Simulation summary

Q: What does LCBOP (force field) give for lonsdaleite (C) (P63/mmc) (+2% biaxial strain in the (0001) plane, other dimensions held) (remark: without LO-TO splitting)?
A: The maximum zone-center phonon frequency (no LO-TO splitting) is 1280 cm^-1.
Experimentally, unstrained C (diamond, Fd-3m) has a highest zone-centre phonon of 1332 cm⁻¹ (single crystal, T2g, Raman).

Task: estimate the MACE-MPA-0 (machine-learned potential) result for Ge6 Ir6 Nb1 (P6/mmm).
Answer: elastic constant C44 24.09 GPa

Task: estimate the SevenNet-0+D3(BJ) (machine-learned potential) result for ordered HgCl0.5I0.5 (I4mm) (+3% uniaxial strain along [110], other dimensions held) (remark: without LO-TO splitting).
Answer: maximum zone-center phonon frequency (no LO-TO splitting) 230 cm^-1

Task: estimate the HSE06 hybrid DFT result for potassium tantalum oxide (KTaO3) (Cmcm).
Answer: computed Eg^dir 5.665 eV
In experiments on KTaO3 (Pm-3m), the smallest direct gap is 4.15 eV (295 K, spectroscopic ellipsometry).